C6H4IN3 (Cmce): theory against experiment

Volume. Experiment gives 13.14 Å³/atom (120 K, diffraction). Calculations give 12.74 Å³/atom with r2SCAN+rVV10.